DFT results

C14H12N2Se4 in P-1, 2 GPa; DSH; calculated lowest direct bandgap: 1.641 eV
Co-Pd compound CoPd in Pm-3m; mBEEF (remark: doubtful: the run may have ended in a false, metastable or unconverged electronic or spin state); magnetic moment: 1.2 μB/atom; vs lab value: CoPd (alloy, Fm-3m): saturation moment per atom 1.165 μB (magnetic induction)